Formula, Symmetry, Case, Functional, Result, experiment
trigonal Se, P3121, -, DFT-PBE, C33 71.27 GPa; C44 12.09 GPa; Poisson's ratio ν_H in the Hill approximation 0.223, "C33 74.1 GPa, C44 18.3 GPa (at room temperature, on a single crystal), Poisson's ratio 0.27"
Al3PAs2, I-4m2, -, DFT-PBEsol, C33 114.1 GPa; C44 53.82 GPa; Poisson's ratio ν_H in the Hill approximation 0.271; Vickers hardness (empirical model) 6.288 GPa; longitudinal sound velocity v_l (polycrystalline) 6.349 km/s; polycrystalline transverse sound velocity 3.559 km/s, -
AlInSc2N4, P4/mmm, -, r²SCAN+SOC, C33 338.5 GPa; C44 161.1 GPa; Poisson's ratio ν_H in the Hill approximation 0.214; longitudinal sound velocity v_l (polycrystalline) 8.568 km/s; polycrystalline transverse sound velocity 5.168 km/s; θ_D^el 761.9 K, -
lithium bismuthate, R-3c, -, DFT-PBE, C33 155.7 GPa; C44 75.37 GPa, -
GeSi2C3, P6_3mc, -, DFT-PBEsol, C33 521.1 GPa; C44 147.2 GPa; Poisson's ratio ν_H in the Hill approximation 0.175; Vickers hardness (empirical model) 26.28 GPa; longitudinal sound velocity v_l (polycrystalline) 10.25 km/s; polycrystalline transverse sound velocity 6.434 km/s, -
sodium telluride, P6_3/mmc, 0.5 GPa, DFT-PBE, C33 28.04 GPa; C44 11.30 GPa; Poisson's ratio ν_H in the Hill approximation 0.354; longitudinal sound velocity v_l (polycrystalline) 3.094 km/s; polycrystalline transverse sound velocity 1.471 km/s; θ_D^el 162.8 K, -
ZnCdSe2, P-4m2, -, DFT (LDA), C33 85.71 GPa; C44 31.57 GPa; Poisson's ratio ν_H in the Hill approximation 0.344; longitudinal sound velocity v_l (polycrystalline) 4.055 km/s; polycrystalline transverse sound velocity 1.977 km/s; θ_D^el 228.9 K, -
Cu2ScGaO4, P-3m1, -, PBE+U, C33 380.1 GPa; C44 20.69 GPa; Poisson's ratio ν_H in the Hill approximation 0.346; longitudinal sound velocity v_l (polycrystalline) 6.181 km/s; polycrystalline transverse sound velocity 3.002 km/s; θ_D^el 434.9 K, -
ScSbO4, I-4, -, DFT-PBEsol, C33 20.89 GPa; C44 2.70 GPa; Poisson's ratio ν_H in the Hill approximation 0.228; longitudinal sound velocity v_l (polycrystalline) 2.530 km/s; polycrystalline transverse sound velocity 1.502 km/s; θ_D^el 166.6 K, -
GaScIn2O6, P-6m2, in the In2ScAlO6 lattice, DFT-PBEsol, C33 290.2 GPa; C44 77.00 GPa; Poisson's ratio ν_H in the Hill approximation 0.343; longitudinal sound velocity v_l (polycrystalline) 6.812 km/s; polycrystalline transverse sound velocity 3.334 km/s; θ_D^el 489.0 K, -
InP, R-3m, -, DFT (LDA), C33 151.8 GPa; C44 26.90 GPa, -
CdMgSe2, I-42d, -, DFT (LDA), C33 71.35 GPa; C44 23.39 GPa, -
MgBe2As2, P-3m1, -, DFT (LDA), C33 166.8 GPa; C44 31.41 GPa; Poisson's ratio ν_H in the Hill approximation 0.255; longitudinal sound velocity v_l (polycrystalline) 6.029 km/s; polycrystalline transverse sound velocity 3.459 km/s; θ_D^el 460.5 K, -
Al4NP3, R3m, in the Ga4NP3 lattice, DFT-PBE, C33 194.1 GPa; C44 41.81 GPa, -
wurtzite magnesium selenide, -, -, DFT-PBE, C33 69.26 GPa; C44 14.70 GPa; Poisson's ratio ν_H in the Hill approximation 0.343; longitudinal sound velocity v_l (polycrystalline) 4.569 km/s; polycrystalline transverse sound velocity 2.233 km/s; θ_D^el 249.3 K, -
Mg3SSe2, I-4m2, -, DFT-r2SCAN, C33 66.59 GPa; C44 27.73 GPa; Poisson's ratio ν_H in the Hill approximation 0.342; longitudinal sound velocity v_l (polycrystalline) 5.199 km/s; polycrystalline transverse sound velocity 2.546 km/s; θ_D^el 291.5 K, -
wurtzite aluminum arsenide, P6_3mc, -, revPBE, C33 137.6 GPa; C44 32.29 GPa, -
MgHfSi, P63/mmc, -, DFT-PBEsol, C33 192.3 GPa; C44 75.78 GPa; Poisson's ratio ν_H in the Hill approximation 0.278; longitudinal sound velocity v_l (polycrystalline) 4.984 km/s; polycrystalline transverse sound velocity 2.763 km/s; θ_D^el 354.1 K, -
wurtzite BeSe, P63mc, -, DFT-PBE, C33 172.9 GPa; C44 44.27 GPa, -
hexagonal diamond Sn, P63/mmc, -, DFT-PBEsol, C33 88.16 GPa; C44 18.61 GPa; Poisson's ratio ν_H in the Hill approximation 0.271; Vickers hardness (empirical model) 3.457 GPa; longitudinal sound velocity v_l (polycrystalline) 3.588 km/s; polycrystalline transverse sound velocity 2.011 km/s, "Sn (I41/amd): Poisson's ratio 0.36, transverse speed of sound 1.67 km/s (298 K); Sn (phase not stated): Knoop hardness 7.1 kgf/mm² (polycrystal, 100 g load), longitudinal speed of sound 3.32 km/s (plate (bulk) velocity)"
AlScCu2O4, P-3m1, -, DFT-PBE, C33 434.5 GPa; C44 26.74 GPa; Poisson's ratio ν_H in the Hill approximation 0.335; longitudinal sound velocity v_l (polycrystalline) 6.850 km/s; polycrystalline transverse sound velocity 3.416 km/s; θ_D^el 502.7 K, -
L10 PtPd, P4/mmm, -, DFT-PBE, C33 258.5 GPa; C44 73.18 GPa, -
CdPb2Cl6, P3m1, -, rev-vdW-DF2, C33 19.41 GPa; C44 7.97 GPa, -
SnHfS4, P-3m1, -, PBE+D3(BJ), C33 37.41 GPa; C44 10.85 GPa; Poisson's ratio ν_H in the Hill approximation 0.226, -
GaAlP2, P3m1, -, DFT-PBE, C33 172.2 GPa; C44 39.17 GPa, -
rutile TiO2, P42/mnm, -, DFT-PBE, C33 473.8 GPa; C44 115.3 GPa; Poisson's ratio ν_H in the Hill approximation 0.277; longitudinal sound velocity v_l (polycrystalline) 9.243 km/s; polycrystalline transverse sound velocity 5.132 km/s; θ_D^el 773.2 K, "C33 469.9 GPa (rutile, single crystal), C44 125 GPa (rutile, single crystal, 293 K), Poisson's ratio 0.28 (296 K, purity 99.6%, sample density 4.01 g/cm3), longitudinal speed of sound 9.262 km/s (rutile, single crystal, 298 K, Hill average from single-crystal constants, ultrasonic pulse), transverse speed of sound 5.04 km/s (rutile, isotropic polycrystalline average), Debye temperature 781 K (from elastic constants, from Voigt-Reuss-Hill speeds of measured elastic constants)"
beta-silicon nitride, -, P63 starting geometry, GFN1-xTB (tight binding), C33 377.7 GPa; C44 71.60 GPa; energy relative to the P63/m phase 0.00 meV per atom, "C33 574 GPa (β, single crystal), C44 106 GPa (β, pressureless sintered polycrystal, single-crystal constants derived from X-ray elastic constants via Kröner model, X-ray diffraction)"
Zn5S3Se2, I-4m2, -, DFT-r2SCAN, C33 99.26 GPa; C44 45.83 GPa; Poisson's ratio ν_H in the Hill approximation 0.302; longitudinal sound velocity v_l (polycrystalline) 5.027 km/s; polycrystalline transverse sound velocity 2.676 km/s; θ_D^el 323.8 K, -
Sn2PbSrO6, P4/mmm, -, DFT-PBEsol, C33 299.9 GPa; C44 81.15 GPa; Poisson's ratio ν_H in the Hill approximation 0.263; longitudinal sound velocity v_l (polycrystalline) 6.011 km/s; polycrystalline transverse sound velocity 3.409 km/s; θ_D^el 474.1 K, -
boron nitride, P-6m2, -, DFT (LDA), C33 36.15 GPa; C44 7.23 GPa, -
MoZrN2, P-3m1, -, DFT-PBEsol, C33 713.7 GPa; C44 234.5 GPa; Poisson's ratio ν_H in the Hill approximation 0.238; longitudinal sound velocity v_l (polycrystalline) 8.246 km/s; polycrystalline transverse sound velocity 4.834 km/s; θ_D^el 721.0 K, -
titanium diselenide, P-3m1, in the SnSe2 lattice, PBE+D3(BJ), C33 7.76 GPa; C44 7.64 GPa; Poisson's ratio ν_H in the Hill approximation -0.014, "unstrained TiSe2 (trigonal, P-3m1): C33 39 GPa (single crystal, inelastic neutron scattering), C44 14.3 GPa (single crystal, inelastic neutron scattering)"